tantalum niobium vanadium nitride (Ta$_2$Nb$_2$VN$_5$) (space group P3m1) was studied in GGA-PBEsol, where its volume equals 10.2 Å³/atom.
barium calcium bromide (BaCa$_2$Br$_6$) (space group P$\bar{3}$1m) (uniaxially strained by +2.4% along [0001]) was studied in HSE, where its volume equals 37.8 Å³/atom.
Within HSE, barium gold antimonide (BaAu$_4$Sb) (space group F$\bar{4}$3m) is found to have a formation energy from the elements of -0.37 eV atom⁻¹.
Within SG4, Ca$_2$N$_2$Cl (space group C2/c) is found to have a D(E) averaged from about 0.2 eV below to about 0.2 eV above E$_F$ of 0.386 states/eV per atom.
Within MACE-MPA-0+D3(BJ) (machine-learned potential), mercuric iodide (space group Cmc2$_1$) (at 1 GPa) is found to have a lowest q = 0 optical phonon frequency ν$_{opt}$ (minus sign if imaginary) of 16.31 cm^-1.
D03 triiron aluminide (+2% equibiaxial strain in (001)) was studied in HSE12s (remark: doubtful: the cells may be in different spin or electronic states, so their differences needn't come from the stated change), where its magnetization M equals 2.21 μB per atom. Experimentally, unstrained Fe3Al (Fm-3m) has a saturation moment per atom of 1.3 μB.
Within r²SCAN, Ni3InSn2 (space group P6/mmm) (+3% biaxial strain in the (0001) plane) is found to have a lowest q = 0 optical phonon frequency ν$_{opt}$ (minus sign if imaginary) of 88.15 cm^-1.
B$_5$N$_3$PAs (space group Imm2) was studied in GGA-PBEsol (remark: doubtful: the gap is so narrow that the bands may be inverted), where its direction-averaged hole mass m$_h$ (harmonic mean) equals 0.234 m0.
Ca3La3AlGa2Si3 (space group C2) was studied in WC, where its computed band gap E$_g$ equals 0.00 eV.
Within DFT-LDA, indium gallium aluminum phosphide (In$_2$GaAl$_3$P$_6$) (space group P31m) is found to have a formation energy from the elements of -0.43 eV atom⁻¹.
Ag$_2$Te$_2$Se (space group C2/m) (shear strain of +3.6% between the [100] and [010] directions) was studied in optB88-vdW, where its D(E) averaged from about 0.2 eV below to about 0.2 eV above E$_F$ equals 0.618 states/eV per atom, its strain energy equals 0.125 meV atom⁻¹ and its shearing stress equals 0.085 GPa.
In$_2$TeMoO$_8$ (space group Cmmm) was studied in HSE, where its volume equals 12.1 Å³/atom.
Within HSE, intermetallic Sc$_2$TiAl (space group Fm$\bar{3}$m) (remark: doubtful) is found to have a formation energy from the elements of -0.30 eV atom⁻¹.
Rb4HClBr2 (space group P2/m) was studied in PBEsol+D3(BJ) (remark: doubtful: it includes the strain energy of another functional's geometry), where its formation energy from the elements equals -1.56 eV atom⁻¹.
Within r²SCAN, magnesium mercury zinc oxide (Mg$_2$HgZn$_3$O$_6$) (space group P3m1) is found to have a lowest q = 0 optical phonon frequency ν$_{opt}$ (minus sign if imaginary) of 18.47 cm^-1.
Li$_2$GeSe$_3$ (space group Imm2) was studied in r²SCAN (remark: without LO-TO splitting), where its highest Γ-point phonon frequency equals 363 cm^-1.
GeO2 (space group P1) was studied in GGA-PBEsol, where its lowest q = 0 optical phonon frequency ν$_{opt}$ (minus sign if imaginary) equals 21.19 cm^-1, its mean high-frequency relative permittivity equals 2.436 and its orientationally averaged refractive index in the long-wavelength limit equals 1.561. Measurements on GeO2 (P42/mnm) find an electronic permittivity of 4.4 (along c). Measurements on GeO2 (phase not stated) find a refractive index of 2.016 (at 589 nm, 6-coordinate polymorph).
Within DFT-LDA, InFeF6 (space group P-1) (remark: doubtful: it includes the strain energy of another functional's geometry) is found to have a formation energy from the elements of -2.46 eV atom⁻¹.
Within BEEF-vdW, BaNiPF (space group P4/nmm) (-1.6% equibiaxial strain in (001)) is found to have a D(E) averaged from about 0.2 eV below to about 0.2 eV above E$_F$ of 0.441 states/eV per atom, a strain energy of 3.023 meV atom⁻¹ and a direction-averaged in-plane stress σ$_{ip}$ (positive for tension) of -1.586 GPa.
intermetallic Sr$_2$CuZn (space group R3m) (uniaxially strained by +1.2% along [11$\bar{2}$0]) was studied in GGA-PBEsol, where its computed band gap E$_g$ equals 0.00 eV.
Within DD-RSH-CAM, Ca4PBr5 (space group C2/m) is found to have a computed minimum direct band gap of 3.942 eV.
HfNi2P2 (space group P-3m1) was studied in mBEEF, where its volume equals 13.9 Å³/atom.
Within r²SCAN, intermetallic ScAuAg (space group I4mm) (uniaxially strained by -1% along [110]) is found to have a D(E) averaged from about 0.2 eV below to about 0.2 eV above E$_F$ of 0.345 states/eV per atom, a ⟨v$_F$⟩ of 5.769 10⁵ m/s, a strain energy of 1.067 meV atom⁻¹ and a uniaxial normal stress (compression negative) of -1.833 GPa.
zinc blende beryllium telluride (uniaxially strained by -0.75% along [110]) was studied in GFN1-xTB (tight binding), where its lowest q = 0 optical phonon frequency ν$_{opt}$ (minus sign if imaginary) equals 630.9 cm^-1.
hexagonal WC (space group P-6m2) (-3% biaxial strain in the (11-20) plane) was studied in HSE, where its lowest q = 0 optical phonon frequency ν$_{opt}$ (minus sign if imaginary) equals 671.4 cm^-1.
Ba$_2$AgO$_2$F (space group R$\bar{3}$m) was studied in r2SCAN+rVV10, where its formation energy from the elements equals -2.54 eV atom⁻¹.
Within r²SCAN, TaNb5Fe2 (space group I4/mmm) is found to have a bulk modulus K of 173 GPa.
ordered In$_{0.5}$Ga$_{0.5}$As$_{0.25}$P$_{0.5}$Sb$_{0.25}$ (space group P2) (at 2 GPa) was studied in GGA-PBEsol (remark: doubtful: the gap is so narrow that the bands may be crossed or inverted), where its computed band gap E$_g$ equals 0.02 eV.
yttrium silver selenide (YAgSe$_2$) (space group P2$_1$2$_1$2$_1$) was studied in vdW-DF2, where its computed band gap E$_g$ equals 1.23 eV.
zinc lead bismuth antimonide (ZnPbBiSb) (space group Cc) was studied in HSE, where its computed band gap E$_g$ equals 0.00 eV.
Within r²SCAN, intermetallic Y$_3$PdAg$_2$ (space group P4/mmm) is found to have a density of 7.088 g cm⁻³, a mean distance to the closest neighbouring atom of 3.084 Å, a cell parameter a of 3.565 Å, a cell length c of 10.86 Å and a first-shell ⟨d⟩ at the Y site of 3.258 Å.
Within rev-vdW-DF2, ordered Hf$_{0.5}$Zr$_{0.5}$S$_2$ (space group P$\bar{3}$m1) (+0.75% equibiaxial strain in (0001)) is found to have a strain energy of 1.200 meV atom⁻¹ and a direction-averaged in-plane stress σ$_{ip}$ (positive for tension) of 1.177 GPa.